Computed values

tetragonal Cs2PbSnBr6 (P4/mmm) | PBE+D3 | calculated smallest direct gap 1.190 eV
tetragonal Zn2TeS (P-4m2) | PBE0 | calculated smallest direct gap 2.502 eV
c-zirconia | GW (G0W0 from LDA) | calculated smallest direct gap 5.356 eV; vs observed: ZrO2 (monoclinic, P21/c): smallest direct gap 5.3 eV (electron energy loss spectroscopy)
orthorhombic SnSiO4 (C222_1), (001)-plane biaxial strain: -1% | mBJ | calculated smallest direct gap 5.212 eV